Calculated properties

| Formula | Space group | System | Theory | Result | measured |
|---|---|---|---|---|---|
| As1 Ca2 Cd1 Sb1 | Cmc2_1, #36 | - | DFT-HSE06 | lattice constant a 4.444 Å; cell length b 16.60 Å; unit-cell parameter c 7.627 Å; calculated density 4.595 g/cm3; mean nearest-neighbour distance 2.852 Å; min. internuclear distance 2.700 Å | - |
| strontium silicide SrSi6 | Cmcm, #63 | - | DFT-r2SCAN | lattice constant a 4.467 Å; cell length b 10.28 Å; unit-cell parameter c 11.76 Å | b = 10.256, c = 11.698 Å (293 K, Guinier X-ray powder diffraction, on the paper's own axes) |
| Ti-Ir-Zn compound TiIrZn2 | F-43m, #216 | - | DFT-r2SCAN | lattice constant a 6.111 Å | - |
| Mg2Sc3Cu | P4/mmm | Pb substituting for Mg, 1 in 8 | DFT-r2SCAN | lattice constant a 3.267 Å; unit-cell parameter c 11.97 Å; average distance from the dopant site to its 12 nearest neighbors 3.206 Å; lattice volume change on a per-atom basis -0.438 % | - |